HSE03 predicts that In₂Ga₂As₃Sb (Fmm2) has a computed direct gap Eg,dir of 0.245 eV. GW (G₀W₀@PBE) gives GeSnO₄ (C2) a computed direct gap Eg,dir of 4.903 eV. r²SCAN+rVV10 gives NaCdF₃ (Pm3̄m) a computed direct gap Eg,dir of 5.212 eV. revTPSS predicts that Zn₂Sc₃AlO₈ (R3̄m) (keeping the Zn₂Ga₃AlO₈ lattice) has a computed direct gap Eg,dir of 3.669 eV. DFT-PBEsol gives K₂PdF₃Br (Amm2) a computed direct gap Eg,dir of 0.997 eV. hybrid DFT (HSE06) predicts that HgZn₂S₂Se (P3m1) has a computed direct gap Eg,dir of 1.053 eV. r²SCAN+rVV10 predicts that HgPbSe₂ (P4̄m2) has a computed direct gap Eg,dir of 0.956 eV. DD-r²SCANH gives CH₄N₂Se (P4̄2₁m) ((001) biaxial strain, ε = +1%) a computed direct gap Eg,dir of 6.566 eV. hybrid DFT (HSE06) predicts that FrK2AgAu2Bi2 (C2/m) has a computed direct gap Eg,dir of 1.341 eV. GW (G₀W₀@r²SCAN) gives Ba2ZnS3 (Pnma) a computed direct gap Eg,dir of 3.188 eV. Experiment gives Ba2ZnS3 (Pnma) a band gap of 3.18 eV (powder, optical absorption spectrum). B3PW91 gives HgS (P3m1) a computed direct gap Eg,dir of 0.427 eV. In the lab, HgS (P3121) shows a band gap of 2.0 eV (red form). DFT (r2SCAN) predicts that Hg₂Zn₆SeSTe₆ (Cm) has a computed direct gap Eg,dir of 0.563 eV. HSE06+D3(BJ) gives C₁₆H₁₀ZnN₄O₂ (P1̄) (at 2 gigapascals) a computed direct gap Eg,dir of 3.299 eV and a hole eff. mass (directional harmonic avg.) of 1.792 m₀. GLLB-SC gives Pb2SnTiO6 (Fm-3m) a computed direct gap Eg,dir of 4.498 eV. DFT-PBEsol gives KLaZrSnO₆ (I4̄) a computed direct gap Eg,dir of 3.831 eV. SCAN gives Rb2CsRhF6 (Fm-3m) a computed direct gap Eg,dir of 2.999 eV. hybrid DFT (HSE06) predicts that NaTiPO₅ (C2/c) has a computed direct gap Eg,dir of 4.636 eV. B1WC predicts that Ge₂MgSSe₂ (P3̄m1) has a computed direct gap Eg,dir of 0.984 eV. B1WC predicts that spinel CdGa2O4 (Fd-3m) (at 4 GPa) has a computed direct gap Eg,dir of 3.361 eV. In the lab, CdGa2O4 (Fd-3m) at ambient pressure shows a band gap of 3.5 eV (powder, diffuse reflectance). TASK predicts that Cs2BaCd2S4 (C2/m) has a computed direct gap Eg,dir of 3.383 eV. HSE12 gives Pt₂NiPdO₈ (P1̄) a computed direct gap Eg,dir of 2.244 eV. PBEsol+U predicts that CaGaF5 (Immm) has a computed direct gap Eg,dir of 5.819 eV. hybrid DFT (HSE06) gives BaLa₂O₄ (Cmcm) a computed direct gap Eg,dir of 4.133 eV. hybrid DFT (HSE06) predicts that Na₂CO₃ (P2₁/m) has a computed direct gap Eg,dir of 6.115 eV.